Within r²SCAN+rVV10, AcCu3 (R-3m, #166) is found to have a theoretical density of 8.85 g cm⁻³, an energy above the convex hull of competing phases of 25 meV per atom, an E_coh per atom of 4.17 eV/atom and a total density of states (TDOS) at EF of 0.59 per eV per atom. Within DFT-r2SCAN, the Sc2Fe2RuAl(001) surface (C2/m, #12) is found to have a surface energy γ of 2.0 J/m2. Ni2Pd (P2/m, #10) was studied in DFT-r2SCAN, where its maximum atomic magnetic moment μ_max equals 1.00 μB, its Js equals 0.64 T, its magnitude of the spin polarisation of the Fermi-level density of states equals 65 % and its ferromagnetic stabilization energy relative to the lowest competing magnetic order equals 14 meV per magnetic atom. Within r²SCANh, PtCd15Ge8Si8P32 (P-4, #81) is found to have a calculated VBM–CBM gap of 0.9 eV. Within DFT-r2SCAN, the ZrPtSi(013) surface (Pnma, #62) is found to have a workfunction of 4.2 eV. Th3Si4 (Immm, #71) was studied in DFT-r2SCAN, where its K0 equals 106 GPa. Within DFT-r2SCAN, the Sr6Si2O9Te(210) surface (Fm-3m, #225) (remark: may be polar) is found to have a surface energy γ of 1.2 J/m2. Within r²SCAN+rVV10, CsSc16Te20 (P2/m, #10) is found to have a magnetic moment of 0.0 μB/atom. Within DFT-r2SCAN, GaTeI (Pnnm) is found to have a volume per atom of 38 A^3/atom. Within G₀W₀@r²SCAN (with r²SCAN's spin-orbit coupling added), Al2TeO6 (P4_2/mnm, #136) is found to have a calculated min. direct gap (G0W0, incl. SOC) of 5.36 eV and a calculated difference between the direct and fundamental band gaps (G0W0+SOC) of 0.00 eV. Within DFT-HSE06, Na2YF5 (Cmcm, #63) is found to have a calculated VBM–CBM gap of 8.6 eV. Ta2NbC3 (Immm, #71) was studied in DFT-r2SCAN, where its G-modulus equals 227 GPa and its Young's modulus (Y) equals 555 GPa. Within DFT-HSE06, Eu2B2O5 (P2_1/c, #14) is found to have a calculated VBM–CBM gap of 2.2 eV. Ti4NiAg4 (I4/mmm) was studied in DFT-r2SCAN, where its volume per atom equals 16 A^3/atom. the KNaB2Te2O10(211) surface (Pna2_1, #33) was studied in DFT-r2SCAN (remark: perhaps lowered by a distortion), where its surface energy γ equals 0.9 J/m2. Within DFT-r2SCAN, Ti4SiC2 (Cmcm) is found to have a K0 of 189 GPa. Within DFT-r2SCAN, the La4NiBi3S(01-18) surface (R3m, #160) is found to have a ΔE_ads of undissociated H2 at the r²SCAN level of -0.82 eV. Ca3Ga3TaSi2O14 (P321, #150) was studied in r²SCANh, where its volume per atom equals 12 A^3/atom. As measured, it has a volume of 12.34 Å³/atom (293 K, diffraction). Within DFT-r2SCAN, interstitial H in Mn5Ge3 (P63/mcm) is found to have a single-atom hydrogen binding energy in the host of -0.05 eV, a ΔV_rel(H_i) of 1.9 Å3, a M_tot(host cell + one H atom) − M_tot(host cell) of 0.14 μB and a net magnetic moment reduction caused by one added H atom of -0.14 μB. CaW4Ru45Os6 (P-6m2, #187) was studied in DFT-r2SCAN, where its specific surface energy of the easiest face in its most favourable termination equals 1.14 J/m2 and its Φ (lowest-energy face, lowest-energy termination) equals 1.89 eV. Ba2PaSb3 (C2/m, #12) was studied in DFT-HSE06, where its calculated smallest direct gap equals 1.10 eV and its calculated Eg (with SOC) equals 0.89 eV. PbTiSnO6 (P2_1/c, #14) was studied in G₀W₀@r²SCAN, where its quasi-particle gap from single-shot GW equals 2.90 eV. Within DFT-r2SCAN, Y2AlGe (P2_1/m, #11) is found to have an average vacancy-set energy of 2.19 eV. Within DFT-r2SCAN, Cu3Ta4O12 (C2/m, #12) is found to have a theoretical density of 6.68 g cm⁻³, an energy above the convex hull of competing phases of 85 meV per atom and an E_coh per atom of 6.44 eV/atom.